First-principles data

At the LDA+U level, HfO8Si2Zr (space group C222, no. 21) shows a calculated minimum direct band gap of 3.431 eV.
At the DFT-r2SCAN level, wurtzite indium phosphide (space group P6_3mc, no. 186) shows a calculated minimum direct band gap of 1.193 eV. When InP (P63mc) is measured, the band gap is 1.42 eV (nanostructure, 300 K, photoluminescence).
According to r2SCAN+D3(BJ)-ATM, Al2BInP4 (space group R3m, no. 160) has a calculated minimum direct band gap of 0.531 eV.
At the PBE0 level, AgCl2Cu (space group P-4m2, no. 115) (pressurized to 2 GPa) shows a calculated minimum direct band gap of 2.766 eV.
According to GW (G0W0 from PBE), Al4As3P (space group Pmm2, no. 25) has a calculated minimum direct band gap of 2.042 eV.
According to PBE0@PBE, CdZnS2 (space group P63mc) has a calculated minimum direct band gap of 3.166 eV.
At the HSE06@PBE level, B3 zinc oxide shows a calculated minimum direct band gap of 2.357 eV. Measurements on ZnO (F-43m) find a band gap of 3.27 eV (zinc blende).
At the HSE06@PBE level, GeSiO4 (space group P21) (+2% uniaxial strain along [100]) shows a calculated minimum direct band gap of 5.891 eV.